compound & space group & case & method & result & observed \\
\hline
orthorhombic ordered In$_{0.75}$Al$_{0.25}$Sb & #42 & - & HSE06 & cell length a 9.120 Å; lattice constant b 9.118 Å; unit-cell edge length c 12.88 Å; volumetric mass density 5.322 g/cm^3; ⟨d$_{NN}$⟩ 2.738 Å & - \\
tetragonal W$_{4}$Ni & #87 & -3% (001) biaxial strain & r²SCAN & cell length a 6.641 Å; unit-cell edge length c 3.349 Å; volumetric mass density 17.86 g/cm^3; ⟨d$_{NN}$⟩ 2.648 Å; shortest Ni nearest-neighbour distance 2.673 Å; distance from Ni to its farthest first-shell neighbor 2.673 Å & - \\
Ca4HfPtO8 & P2/m & -3% biaxial strain in the (010) plane & r²SCAN & cell length a 5.556 Å; lattice constant b 3.301 Å; unit-cell edge length c 9.402 Å; volumetric mass density 6.373 g/cm^3; ⟨d$_{NN}$⟩ 2.122 Å; shortest Hf nearest-neighbour distance 2.027 Å & - \\
monoclinic La$_{7}$YO$_{12}$ & #6 & - & HSE06 & cell length a 6.248 Å; lattice constant b 3.555 Å; unit-cell edge length c 13.89 Å; volumetric mass density 6.744 g/cm^3; ⟨d$_{NN}$⟩ 2.381 Å; lattice parameter β (conventional cell) 90.88 ° & - \\
CdGeI4 & C2/m & at 8 GPa & r2SCAN+rVV10 & cell length a 14.39 Å; lattice constant b 3.993 Å; unit-cell edge length c 6.811 Å; volumetric mass density 6.633 g/cm^3; ⟨d$_{NN}$⟩ 2.881 Å; shortest I nearest-neighbour distance 2.874 Å & - \\
Au3In2 & P-3m1 & - & r²SCAN & cell length a 4.625 Å; unit-cell edge length c 5.742 Å; volumetric mass density 12.81 g/cm^3; ⟨d$_{NN}$⟩ 2.796 Å & a = 4.537, c = 5.659 Å (X-ray diffraction) \\
TiNiCu4Al2 & Pmmm & +2% biaxial strain in the (010) plane & r²SCAN & cell length a 3.533 Å; lattice constant b 5.229 Å; unit-cell edge length c 5.614 Å; volumetric mass density 6.640 g/cm^3; ⟨d$_{NN}$⟩ 2.572 Å; shortest Cu nearest-neighbour distance 2.541 Å & - \\
tetragonal CsPbBr$_{3}$ & #127 & - & HSE06 & cell length a 8.272 Å; unit-cell edge length c 6.034 Å; volumetric mass density 4.663 g/cm^3; ⟨d$_{NN}$⟩ 3.158 Å; shortest Br nearest-neighbour distance 3.008 Å; distance from Br to its farthest first-shell neighbor 3.017 Å & CsPbBr3 (orthorhombic, Pnma): density = 4.86 g/cm³ \\